DFT results

Compound; Symmetry; Method; Volume [Å^3/atom]; experimental value
Pr2B5; C2/c; r2SCAN; 13.9; volume 13.57 Å³/atom (diffraction)